According to rev-vdW-DF2, monoclinic ordered HfS<sub>0.4</sub>Se<sub>1.6</sub> [C2/m] has a volume of 24 Å³/atom.

At the SevenNet-0 (machine-learned potential) level, tetragonal VCr<sub>2</sub>CoRh<sub>4</sub> [I4/mmm] (at 1.5 GPa) shows a volume of 13 Å³/atom.

According to r²SCAN+D3(BJ), trigonal Se [P3121] has a volume of 27 Å³/atom. In experiments on it, the volume is 27.26 Å³/atom (diffraction).

At the DFT-PBEsol level, monoclinic RuPN [P2<sub>1</sub>/c] shows a volume of 11 Å³/atom.

According to r²SCAN+rVV10, BeSe [P-3m1] has a volume of 19 Å³/atom.

According to PBEsol+D3, hexagonal ZnTe [P6<sub>3</sub>mc] (-3% biaxial strain in the (11-20) plane) has a volume of 27 Å³/atom. In the lab, unstrained ZnTe (P63mc) shows a volume of 27.59 Å³/atom (diffraction).

According to DFT-PBEsol, monoclinic CuZrF<sub>6</sub> [P2/c] has a volume of 14 Å³/atom.

At the r²SCAN+rVV10 level, orthorhombic B<sub>2</sub>PN [Amm2] shows a volume of 12 Å³/atom.

According to DFT-r2SCAN, Ca2MgTe3 [Immm] has a volume of 31 Å³/atom.

According to r²SCAN+D3(BJ), triclinic C<sub>6</sub>Al<sub>2</sub>Cl<sub>10</sub>N<sub>2</sub>S<sub>4</sub> [P-1] has a volume of 22 Å³/atom. In experiments on it, the volume is 22.63 Å³/atom (293 K, diffraction).

According to DFT-PBEsol, Ti2Co3Ni2Al3 [P4mm] has a volume of 12 Å³/atom.

At the rev-vdW-DF2 level, monoclinic TiPtS<sub>2</sub>Se<sub>2</sub> [Pm] shows a volume of 21 Å³/atom.

According to PET-OMat-S (machine-learned potential), monoclinic Fe<sub>2</sub>Co<sub>3</sub>In [C2/m] has a volume of 13 Å³/atom.

According to DFT-r2SCAN, orthorhombic Si<sub>13</sub>C [Imm2] (at 20 GPa) has a volume of 16 Å³/atom.

According to SevenNet-0 (machine-learned potential), CrMoN2 [P4/mmm] (at 3 GPa) has a volume of 10 Å³/atom.

According to DFT (LDA), hexagonal CdS [P6<sub>3</sub>mc] (started as P63mc) has a volume of 24 Å³/atom. Experiment gives CdS (F-43m) a volume of 24.81 Å³/atom (diffraction).

According to DFT-PBEsol, triclinic FeCo<sub>3</sub>Pd [P-1] (+1.5% uniaxial strain along [010]) has a volume of 12 Å³/atom.

According to PET-OMat-S (machine-learned potential), rhombohedral Cr<sub>3</sub>Fe<sub>3</sub>Ge<sub>2</sub> [R32] has a volume of 12 Å³/atom.

At the DFT-PBEsol level, cubic MgErCu<sub>2</sub> [Fm-3m] (remark: not the ground state) shows a volume of 18 Å³/atom.

According to DFT-PBEsol, monoclinic NiWSe<sub>4</sub> [P2/c] (+1.5% uniaxial strain along [100]) has a volume of 19 Å³/atom.

At the DFT-PBEsol level, trigonal Fe<sub>5</sub>Sn [P-3m1] shows a volume of 12 Å³/atom.

At the SOGGA level, AsBa4Br5 [Immm] shows a volume of 38 Å³/atom.

At the DFT-r2SCAN level, W2Si [P-31m] (-2% biaxial strain in the (0001) plane) shows a volume of 18 Å³/atom.

At the PBE+U level, NaYV3O8 [P3m1] shows a volume of 12 Å³/atom.

At the DFT-PBEsol level, orthorhombic Sn<sub>3</sub>Si<sub>6</sub>C [Imm2] (+0.5% biaxial strain in the (001) plane) shows a volume of 22 Å³/atom.

According to DFT-PBEsol, tetragonal ordered SrZn<sub>2</sub>Ge<sub>0.5</sub>Si<sub>1.5</sub> [P-4m2] (+2% biaxial strain in the (001) plane) has a volume of 19 Å³/atom.

According to PET-OMAD-S (machine-learned potential), Au3Ni4In2 [C2/m] has a volume of 14 Å³/atom.

According to SevenNet-0 (machine-learned potential), monoclinic Lu<sub>2</sub>Si<sub>2</sub>Se<sub>7</sub> [C2/m] has a volume of 29 Å³/atom.

According to DFT-PBEsol, hexagonal ordered Sc<sub>1.5</sub>Ga<sub>0.5</sub>N [P6<sub>3</sub>/mmc] has a volume of 14 Å³/atom.

At the MACE-MPA-0 (machine-learned potential) level, tetragonal TaMoCo<sub>5</sub>Pt [P4/mmm] shows a volume of 13 Å³/atom.

At the DFT-PBEsol level, Sr2GeO4 [P21/c] shows a volume of 15 Å³/atom.

At the PET-MAD-S 1.6 (machine-learned potential) level, ZrRuSi [P-62m] shows a volume of 16 Å³/atom. Measurements on it find a volume of 15.78 Å³/atom (diffraction).